HSE06 gives Y₂Ir₂Ga (Immm, No. 71) a calculated E_gap of 0.00 eV.
HISS+SOC predicts that barium metaniobate (BaNb₂O₆) (C2/m, No. 12) (under uniaxial strain of -2.4% in the [001] direction, other dimensions fixed) has a calculated E_gap of 5.79 eV. As measured, unstrained BaNb2O6 (C2221) has a band gap of 3.84 eV (powder, diffuse reflectance).